Simulation summary

Q: What does band alignment in G0W0 (on r²SCAN's bands) give for a (0001) slab of ZnF2 (P-3m1, no. 164)?
A: The G0W0 ionization potential is 11.92 eV and the electron affinity χ of the lowest-energy surface from G_0W_0 is 3.49 eV.

Q: What does r²SCAN+rVV10 give for KYSiSe4 (P2_1, no. 4)?
A: The mass density is 4.08 g cm⁻³, the energy relative to the most stable decomposition products is -35 meV per atom and the energy of cohesion is 4.41 eV atom⁻¹.

Q: What does DFT (r2SCAN) give for BaAuGe (P6_3/mmc, no. 194)?
A: The theoretical band gap is 0.0 eV.

Q: What does r²SCAN+U give for Ba2BiNiO6 (Fm-3m, no. 225)?
A: The ΔE_f is -1.9 eV atom⁻¹.

Q: What does PBEsol give for SiO2: α-quartz with 2 B and 3 O added, in charge state −2, structure 564f77?
A: The relative energy (starting structure = 0) is -1.22 eV.

Q: What does r²SCAN+rVV10, against HSE06's band edges give for interstitial H in Hf6CCl12 (R-3, no. 148)?
A: The donor ionisation energy (E_C − E_D) is 1.11 eV, the acceptor level of interstitial hydrogen above the valence-band maximum is 0.32 eV and the trap depth of the deepest defect level, relative to the nearest band edge is 0.32 eV.

Q: What does DFT (r2SCAN) give for Rb2Si3B2O10 (Fdd2, no. 43)?
A: The ΔE_f is -2.8 eV atom⁻¹.

Task: estimate the r²SCAN+rVV10 result for a (1 0 0) slab of zircon-type CaCrO4.
Answer: semilocal IP 7.88 eV and depth of the conduction band minimum below the vacuum level in semilocal DFT 5.31 eV

Q: What does r²SCAN+rVV10 give for the (001) surface of CsRu2P2 (P4/mmm) (remark: perhaps lowered by a distortion)?
A: The E_surf is 0.5 J/m2.

Task: estimate the hybrid DFT (HSE06) result for Rb2LiYF6 (Fm-3m, no. 225).
Answer: theoretical band gap 9.3 eV

Task: estimate the DFT (PBE) result for BaLaAl (Cmcm).
Answer: ΔE_f -0.2 eV atom⁻¹

Task: estimate the r²SCAN+rVV10 result for a (1 1 0) slab of Sc3PbB (Pm-3m, no. 221).
Answer: workfunction 2.6 eV

Task: estimate the DFT (PBE) result for ThPo (Pm-3m, no. 221).
Answer: net magnetic moment μ 0.0 μB per atom

Task: estimate the DFT (r2SCAN) result for Rh3Te2 (Cmcm, no. 63).
Answer: net magnetic moment μ 0.0 μB per atom

Task: estimate the DFT (r2SCAN) result for KSrTaO4 (I4mm, no. 107).
Answer: energy relative to the most stable decomposition products 23 meV per atom

Task: estimate the PBE with spin-orbit coupling, by independent particles and with the shift to HSE06's gap result for In2ZrI6 (P2_1/c, no. 14) (gap: HSE06, wavelength: 589, thickness: 500).
Answer: IPA optical dielectric constant including spin-orbit interaction 7.24

Q: What does DFT (r2SCAN) give for Rb3CaH5 (P4/mmm, no. 123)?
A: The net magnetic moment μ is 0.0 μB per atom.

Q: What does DFT (r2SCAN) give for Gd6N (P-31m, no. 162)?
A: The cell volume per atom is 29 Å^3/atom.

Q: What does hybrid DFT (HSE06) give for thortveitite-type Cd2As2O7 (C2/m)?
A: The theoretical min. direct gap is 4.19 eV.

Q: What does HSE06, with the vacuum from r²SCAN+rVV10 give for a (0001) slab of BeGaAsI (P-3m1, no. 164)?
A: The ionisation potential at the HSE06 level is 3.33 eV and the depth of the HSE06 conduction band edge below the vacuum level at the most stable surface is 2.13 eV.

Task: estimate the DFT (r2SCAN) result for Cs2ZrF6 (P-3m1).
Answer: cell volume per atom 20 Å^3/atom
Measurements on Cs2ZrF6 (P-3m1) find a volume of 19.81 Å³/atom (diffraction).

Q: What does DFT (r2SCAN) give for FrGaF4 (P-62m, no. 189)?
A: The ΔE_f is -3.0 eV atom⁻¹.

Task: estimate the DFT (PBE) result for K2Cu3Se3 (P4/nmm).
Answer: mass density 4.60 g cm⁻³, energy relative to the most stable decomposition products 52 meV per atom, energy of cohesion 3.07 eV atom⁻¹ and total DOS at the Fermi energy 0.52 per eV per atom

Task: estimate the DFT (r2SCAN) result for AlAsO4 (Cmmm, no. 65).
Answer: cell volume per atom 9 Å^3/atom
When AlAsO4 (P3121) is measured, the volume is 13.63 Å³/atom (293 K, diffraction).